compound, space group, case, method, remark, result, expt.
Hg7Se5Te2, R-3m, -, DFT-PBEsol, -, formation energy -0.10 eV per atom, -
Tl2CdZnF6, P4/mmm, +2.4% biaxial strain in the (001) plane, DFT-r2SCAN, -, lattice constant a 4.403 Å; lattice constant c 8.313 Å; density 7.219 g/cm³; mean distance to the nearest neighbour 2.264 Å; shortest distance from F to its first shell of neighbours 1.914 Å; longest distance from F to its first shell of neighbours 2.201 Å, -
La4IrIn3, Pmm2, -, DFT-PBEsol, -, volume 29.1 Å³ per atom, -
Nb2CSb MAX phase, -, -, mBEEF, -, formation energy -0.47 eV per atom, -
strontium zinc oxide, Cmcm, at the lattice parameters of BaZnO2, DFT-r2SCAN, -, mean distance to the nearest neighbour 2.192 Å; mean distance from the Sr site to its 6 nearest neighbours 2.722 Å, -
InGaBP3, P3m1, -, DFT-PBEsol, -, formation energy -0.03 eV per atom, -
InGaSb2P4, Amm2, -, WC, -, density of states within about 0.4 eV of the Fermi level 0.323 states/eV per atom, -
calcium pyrophosphate, C2/m, -, DFT-HSE06, -, volume 13.1 Å³ per atom, Ca2P2O7 (P41): volume = 12.27 Å³/atom (diffraction)
Te2O3F2, P-1, -, RS-DDH, -, computed smallest direct gap 5.572 eV, -
Cd2HgAsI3, Pm, -, DFT-r2SCAN, doubtful, mean electronic relative permittivity 5.843; long-wavelength refractive index (mean over directions) 2.417, -
Cu5Ge, C2/m, -, HISS, -, computed band gap 0.00 eV, -
AgGa, P-6m2, -, DFT-PBEsol, -, bulk modulus 95 GPa, -